DFT results

Ta4GeSi7 in P4mm / HSE12s+SOC / calculated band gap: 0.00 eV
ordered Sn0.25Si0.25Ge0.5 in Pmn2_1 / AM05 / energy of mixing from SnGe and SiGe in the Pmna structure: 40.32 meV/atom
MgYIr2In2 in P-3m1 / HSE06 (remark: without LO-TO splitting) / highest zone-center phonon: 257 cm⁻¹
CdHgS2 in C2, +1.2% biaxial strain in the (010) plane / HSE06 / calculated band gap: 1.62 eV
Mo3AlGa2Sb3 in Fmm2, -2.4% biaxial strain in the (100) plane / PET-OMAD-S (machine-learned potential) / volume: 16.2 Å³ per atom
Mg2Zn2S3Te in Amm2, at 2 GPa / HSE06 / calculated band gap: 2.04 eV
ZrSn3Te5Se3 in P1 / rVV10 / mean distance from Te to its 3 nearest neighbours: 3.048 Å
SnB2TiS6 in R-3 / r2SCAN / electron effective mass: 0.43 electron masses
BaSrNF in R3m / EV93 / calculated band gap: 2.33 eV
Nb2VMo in Fm-3m / optB86b-vdW / volume: 16.0 Å³ per atom
LaInO3 in P63/mmc, at 8 GPa / r2SCAN / volume: 14.9 Å³ per atom; vs experiment: LaInO3 (Pnma) at ambient pressure: volume = 13.97 Å³/atom (295 K, diffraction)
SrCa4CdSe6 in C2/m / PET-OMat-S (machine-learned potential) / volume: 26.9 Å³ per atom
ScGa2Al2N5 in R3m, +0.5% biaxial strain in the (0001) plane / PET-OMat-S (machine-learned potential) (remark: without LO-TO splitting) / highest zone-center phonon: 754 cm⁻¹
FePt in P4/mmm, on the lattice of TaPt / HSE06 (remark: without LO-TO splitting) / highest zone-center phonon: 149 cm⁻¹
BaRhSi2 in R-3m / SCAN / calculated band gap: 0.00 eV
Li2AuAs in P63/mmc / PET-OMat-S (machine-learned potential) / bulk modulus: 50 GPa
cubic ReO3 in Pm-3m, +1.5% uniaxial strain along [111], other dimensions held / r2SCAN+D3(BJ)-ATM / resistivity times mean free path, ρλ (in the basal plane): 13.24 10⁻¹⁶ Ω m² / resistivity times mean free path, ρλ (along c): 12.88 10⁻¹⁶ Ω m² / energy relative to the unstrained cell: 3.356 meV/atom / uniaxial stress, positive in tension: 5.377 GPa
La2O2Se in P-3m1, at 1 GPa / PET-OMat-S (machine-learned potential) / mean lattice thermal conductivity at 300 K: 8.268 W/(m K) / lattice thermal conductivity across the c axis at 300 K: 8.882 W/(m K) / lattice thermal conductivity along the c axis at 300 K: 7.041 W/(m K) / mean lattice thermal conductivity at 300 K with a single isotope of each element: 8.410 W/(m K)
AgGaSeTe in Cc, at 1.5 GPa / PBEsol / lowest optical phonon at the zone centre (negative if imaginary): 23.78 cm⁻¹
Ga5P4Sb in I-4m2 / r2SCAN (remark: doubtful) / lowest optical phonon at the zone centre (negative if imaginary): 57.90 cm⁻¹
Ni3SbSn2 in P6/mmm / SevenNet-l3i5 (machine-learned potential) / elastic constant C44: 26.84 GPa / Poisson's ratio (Hill average): 0.374 / longitudinal speed of sound in a polycrystal: 4.219 km/s / transverse speed of sound in a polycrystal: 1.893 km/s / elastic Debye temperature: 242.9 K
NaIn3Sb2Te2 in P-4m2 / r2SCAN+SOC (remark: doubtful: the gap is so narrow that the bands may be inverted) / hole mass (harmonic mean over directions): 0.116 m_e
TiMoC in P31m / PBEsol (remark: without LO-TO splitting) / highest zone-center phonon: 699 cm⁻¹
ordered Hf0.5Ti0.5Se2 in C2/m / r2SCAN+rVV10 / mean distance from the Ti site to its 6 nearest neighbours: 2.577 Å